Crystal  Space group  Functional  Result  observed
CaCu5-type LaNi5  P6/mmm  HSE06  ΔHf -0.28 eV per atom  formation enthalpy -158.9 kJ/mol (CaCu5 type)
spinel tin nitride  -  r2SCANh  calculated bandgap 1.69 eV  band gap 1.55 eV (γ, spinel)
Cu2ZnSnS4  I-4  PBE  ΔHf -0.46 eV per atom  formation enthalpy -468 kJ/mol, or -0.606 eV per atom (at 298 K, by reaction calorimetry from simple sulphides)
La3Si2  P4/mbm  rVV10  magnetization M 0.06 μB/atom  -